compound	space group	experimental value	theory	volume [Å³ per atom]
tetragonal Ti-Ni-Pt-Zn compound TiNiPtZn	I-4m2, no. 119	-	r²SCAN	13.5
monoclinic RbCo2F6 (rubidium cobalt fluoride)	C2/m, no. 12	-	r²SCAN+U	16.4
tetragonal Ru-Pd-Pt compound Ru2PdPt9	P4/mmm, no. 123	-	r²SCAN	15.1
tetragonal Sc-Mg-Pd-In compound Sc2MgPd4In	P4/mmm, no. 123	-	r²SCAN	17.1
orthorhombic BaYCuTe2S	Cmcm, no. 63	-	r²SCAN+rVV10	27.6
trigonal Ag2FeAlO4 (silver iron aluminum oxide)	P-3m1, no. 164	-	r²SCAN+U	11.7
monoclinic C10H14O2	Cc, no. 9	-	r²SCAN+rVV10	8.1
cubic BaLaFeTiO6	F-43m, no. 216	-	r²SCAN+U	12.5
orthorhombic Rb3InI4 (rubidium indium iodide)	Cmmm, no. 65	-	r²SCAN+rVV10	46.8
tetragonal La2Pd4Al3Ge (lanthanum palladium aluminum germanide)	P-4m2, no. 115	-	r²SCAN	19.6
rhombohedral NaAg2AcCl6 (sodium silver actinium chloride)	R3, no. 146	-	r²SCAN+rVV10	26.6
rhombohedral Cu3ScS3 (copper scandium sulfide)	R-3, no. 148	-	r²SCAN	16.2
Sr3In2GeSi	Imm2	-	r²SCAN	30.4
trigonal ordered LiBr0.8Cl0.2	P3m1, no. 156	-	r²SCAN	24.1
monoclinic CaLaRu2Si4 (calcium lanthanum ruthenium silicide)	Pm, no. 6	-	r²SCAN	18.6
cubic Ti-Fe-In compound TiFe4In	F-43m, no. 216	-	r²SCAN	13.8
tetragonal V9O21(PO4)	I-4, no. 82	-	r²SCAN	11.3
triclinic C15H10N2OS	P-1, no. 2	-	r²SCAN+rVV10	10.6
Cu3SnF8	C222	-	r²SCAN+U	14.7
monoclinic K2TlNpCl6 (potassium thallium neptunium chloride)	P21/c, no. 14	-	r²SCAN+rVV10	31.4
rhombohedral Zr-V-Al compound Zr2V3Al	R-3m, no. 166	-	r²SCAN	17.5
Y4Te3Se2S2	C2/m	-	r²SCAN+rVV10	28.6
triclinic CoFe(PO4)2	P1, no. 1	-	r²SCAN+U	11.8
hexagonal MnFe6P4 (manganese iron phosphide)	P-6m2, no. 187	-	r²SCAN	11.4
Ca3NiAl3Ge2	P-62m	-	r²SCAN	19.8
tetragonal Mg-Cu-Au compound MgCuAu2	P4/mmm, no. 123	-	r²SCAN	15.8
tetragonal CrNb2O6 (chromium niobium oxide)	P42/mnm, no. 136	-	r²SCAN+U	11.2
monoclinic C4H4KN3O5	P21/c, no. 14	volume 11.17 Å³/atom (298 K, diffraction)	r²SCAN+rVV10	10.6
tetragonal Cr-Mn-Pd compound CrMn2Pd9	P4/mmm, no. 123	-	r²SCAN	14.8
tetragonal Sr2Pt4Ga3Ge (strontium platinum gallium germanide)	P-4m2, no. 115	-	r²SCAN	19.8
V2Rh5Ir	Amm2	-	r²SCAN	13.5
NaInSn2Br8	P2/m	-	r²SCAN+rVV10	32.0